Calculated properties

When WPt3 (P63/mmc) is calculated with DFT (r2SCAN), the volume is 15.3 Å³ per atom. When cubic antiperovskite Ca3GeO (ε_[001] = +1.5%, uniaxial) is calculated with DFT (r2SCAN), the volume is 21.0 Å³ per atom. As measured, unstrained Ca3GeO (Pm-3m) has a volume of 21.14 Å³/atom (diffraction). When TaIr2Cu (Immm) is calculated with hybrid DFT (HSE06), the volume is 14.4 Å³ per atom. When AcCuOTe (P4/nmm) (+2% biaxial strain in the (001) plane) is calculated with TM, the volume is 21.1 Å³ per atom. We ran HISS+SOC on NbAlN2 (P3m1) and found that its volume is 11.7 Å³ per atom. We ran rVV10 on VNO2F6 (Cmmm) (at 3 GPa) (remark: doubtful: it relaxed to a cell whose proportions differ from the given one's by over 8%) and found that its volume is 11.3 Å³ per atom. When ordered Pt4CoZn0.5Hg0.5 (I4/mmm) is calculated with DFT (PBEsol), the volume is 14.5 Å³ per atom. When MgAl2TiO6 (R3) is calculated with MACE-MPA-0 (machine-learned potential), the volume is 9.6 Å³ per atom.